Y2GaAlN4 (Imma) (Imma order with 46% unlike pairs) was studied in AM05 (remark: doubtful: it includes the strain energy of another functional's geometry), where its ΔE_f equals -1.05 eV/atom.

Within PBE, CdZnSn2Sb4 (Aem2) is found to have a ΔE_f of -0.03 eV/atom.

tetragonal Ba2CoZnS4 (P4/mmm, #123) was studied in r2SCAN (remark: doubtful: it includes the strain energy of another functional's geometry), where its ΔE_f equals -1.34 eV/atom.

tetragonal CuTlSn2P4 (I-4, #82) was studied in PET-MAD-S 1.6 (machine-learned potential), where its ΔE_f equals -0.06 eV/atom.

PdGe2 (I4/mcm) was studied in SevenNet-0 (machine-learned potential), where its ΔE_f equals -0.24 eV/atom.

monoclinic PdRhCo4Pt2 (P2/m, #10) was studied in MACE-MPA-0 (machine-learned potential), where its ΔE_f equals 0.02 eV/atom.

monoclinic RuCo3 (C2/m, #12) was studied in PET-OMat-S (machine-learned potential), where its ΔE_f equals 0.15 eV/atom.

Mg4SnSe4Te (R3m) was studied in PBE, where its ΔE_f equals -0.98 eV/atom.

rhombohedral Ti2CO (R-3m, #166) was studied in PBEsol (remark: doubtful: it includes the strain energy of another functional's geometry), where its ΔE_f equals -1.89 eV/atom.

zinc-blende BP was studied in PET-OMat-S (machine-learned potential), where its ΔE_f equals -0.42 eV/atom. Measurements on it find a formation enthalpy of -115.5 kJ/mol, or -0.5984 eV/atom (298 K, fluorine combustion calorimetry).

trigonal ordered In0.75Ga0.25N (P3m1, #156) was studied in MACE-MPA-0+D3(BJ) (machine-learned potential), where its ΔE_f equals -0.15 eV/atom.

Within MACE-MPA-0 (machine-learned potential), In2O3 (Fdd2) is found to have a ΔE_f of -1.60 eV/atom. Experiment gives In2O3 (Ia-3) a formation enthalpy of -221.3 kcal/mol (298 K).

tetragonal Ba2ScNbO6 (P4/mmm, #123) was studied in r2SCAN, where its ΔE_f equals -3.41 eV/atom.

Within PBE, Ge2Sc2S5 (P-3m1) (remark: doubtful: it includes the strain energy of another functional's geometry) is found to have a ΔE_f of -1.12 eV/atom.

Within r2SCAN, orthorhombic AlVO4 (Cmmm, #65) is found to have a ΔE_f of -2.76 eV/atom.

Within rSCAN, orthorhombic FeIn2 (Fmmm, #69) (remark: doubtful: it includes the strain energy of another functional's geometry) is found to have a ΔE_f of 0.09 eV/atom.

Within r²SCAN+D3(BJ), tetradymite-type Sb2SeTe2 (R-3m, #166) (remark: doubtful: it includes the strain energy of another functional's geometry) is found to have a ΔE_f of -0.19 eV/atom.

Co2ZrSi6 (P-3m1) was studied in PBE, where its ΔE_f equals -0.46 eV/atom.

Ge2InGaTe5 (P3m1) was studied in LDA (remark: doubtful: it includes the strain energy of another functional's geometry), where its ΔE_f equals -0.13 eV/atom.

Within PBE+D3, hexagonal ordered AlSe0.5S0.5 (P-6m2, #187) is found to have a ΔE_f of -0.85 eV/atom.

SnZnSSe (R3m) was studied in LDA, where its ΔE_f equals -0.46 eV/atom.

orthorhombic FeCoNi (Imm2, #44) was studied in PBEsol, where its ΔE_f equals 0.02 eV/atom.

Within SevenNet-l3i5 (machine-learned potential), rhombohedral Au2S3I (R-3m, #166) is found to have a ΔE_f of 0.05 eV/atom.

tetragonal ordered In0.2Ga0.8As (I-4, #82) was studied in PBEsol, where its ΔE_f equals -0.29 eV/atom.

Within PBE, CdMgSSe (P3m1) is found to have a ΔE_f of -0.97 eV/atom.

Within PBE+D3(BJ), tetragonal ordered Cd0.25Hg0.25Zn0.5Te (I-4, #82) (remark: doubtful: it includes the strain energy of another functional's geometry) is found to have a ΔE_f of -0.29 eV/atom.

Within PET-MAD-S 1.6 (machine-learned potential), tetragonal LiCuH2 (P4/mmm, #123) is found to have a ΔE_f of -0.13 eV/atom.

Within PBEsol, tetragonal ordered Mg0.4Cd0.6S0.8Te0.2 (I-4m2, #119) is found to have a ΔE_f of -0.86 eV/atom.

Within SevenNet-l3i5 (machine-learned potential), monoclinic CoPt3Ge4 (Pm, #6) is found to have a ΔE_f of -0.41 eV/atom.

Within SCAN, NbTiCN (R3m) (remark: doubtful: it includes the strain energy of another functional's geometry) is found to have a ΔE_f of -1.25 eV/atom.

orthorhombic AgGaTe2 (Ama2, #40) was studied in PBE+D3(BJ), where its ΔE_f equals -0.15 eV/atom. Measurements on AgGaTe2 (I-42d) find a formation enthalpy of -140.2 kJ/mol.

Within rev-vdW-DF2, trigonal AlBAs2 (P3m1, #156) is found to have a ΔE_f of 0.21 eV/atom.